{"compound": "Ca₃V₂O₈ (calcium orthovanadate)", "space_group": "No. 12", "system": "tin replacing calcium (Sn_Ca) (site 2 of 2), substituted fraction x = 1/12", "method": "DFT-HSE06", "a-axis lattice constant [angstrom]": 10.13, "b-axis length [angstrom]": 5.543, "lattice parameter c [angstrom]": 6.758, "mean dopant-site bond length (CN = 6) [angstrom]": 2.552, "relative change in mean atomic volume [%]": 2.554}
{"compound": "SrSnO₃ (strontium stannate)", "space_group": "No. 167", "system": "(112̄0) facet, thickness t = 11.5 Å", "lab value": "SrSnO3 (Pnma): ionisation energy 7.923 eV (film, 11 nm, in situ UPS)", "method": "DFT-HSE06", "IP [eV]": 7.16}